DFT results

Compound  Space group  System  Functional  Remark  Result  experiment
Ce2FeCo3P4  C222  -  PBEsol  -  energy of mixing from CeFe2P2 and CeCo2P2 in the I4/mmm structure 12.44 meV/atom; Poisson's ratio (Hill average) 0.235; longitudinal speed of sound in a polycrystal 5.633 km/s; transverse speed of sound in a polycrystal 3.313 km/s; elastic Debye temperature 455.6 K  -
MgZnO2  P4/mmm  at 5 GPa  DD-r²SCANH  -  computed smallest direct gap 6.072 eV  MgZnO2 (alloy, P63mc): band gap 4.5 eV (film)
TaMo3  P2/m  -  PBEsol  -  volume 16 Å³/atom  -
ScInAl2N4  C2/m  -0.8% biaxial strain in the (100) plane  PET-OMat-S (machine-learned potential)  -  mean lattice thermal conductivity at 300 K 11.60 W/(m K); mean lattice thermal conductivity at 300 K with a single isotope of each element 11.61 W/(m K)  -
alpha-tin  Fd-3m  +2% biaxial strain in the (111) plane, other dimensions held  optB88-vdW  -  density of states within about 0.2 eV of the Fermi level 0.119 states/eV per atom; energy relative to the unstrained cell 7.659 meV/atom; mean in-plane stress, positive in tension 1.627 GPa  -
ordered Ga0.75Al0.25Sb0.75As0.25  Pm  -  LDA  -  volume 27 Å³/atom  -
magnesium gallium selenide  I-4  on the lattice of MgAl2Se4  DD-r²SCANH  -  computed smallest direct gap 3.409 eV  unstrained MgGa2Se4 (defect chalcopyrite-like, tetragonal, I-4): band gap 2.96 eV (powder, 300 K, UV-Vis-NIR diffuse reflectance)
AgNbMoAl  P4mm  -  MACE-MPA-0 (machine-learned potential)  -  bulk modulus 107 GPa  -
CoIrGe2  Pmn2_1  +1% uniaxial strain along [010]  HSE06  doubtful: it relaxed to a cell whose proportions differ from the given one's by over 8%; without LO-TO splitting  highest zone-center phonon 320 cm-1  -
FeCu4S4  I-42m  -  HSE06  -  magnetic moment 0.4 μB/atom  -
ordered W0.5Mo0.5N  P3m1  -  HISS+SOC  -  computed band gap 0.0 eV  -
Y2ZrP3  I4/mmm  +1% biaxial strain in the (001) plane  r²SCAN  -  strain normal to the (001) plane -0.252 %  -